Simulation summary

DFT (PBEsol) gives Cd2 Cu4 Ge1 S8 Si1 in Pm, No. 6 a cell volume per atom of 19.0 Å³/atom. PET-OMat-S (machine-learned potential) predicts that Ga1 In2 P3 in P3m1, No. 156 (-1.5% (0001) biaxial strain) has a cell volume per atom of 24.0 Å³/atom. Measurements on InAs (F-43m) find a volume of 27.79 Å³/atom (diffraction). PET-OMat-S (machine-learned potential) predicts that rock-salt InAs in Fm-3m has a cell volume per atom of 23.8 Å³/atom. rMS-RPBEl gives K2Ca2PAs in P4mm a cell volume per atom of 34.4 Å³/atom.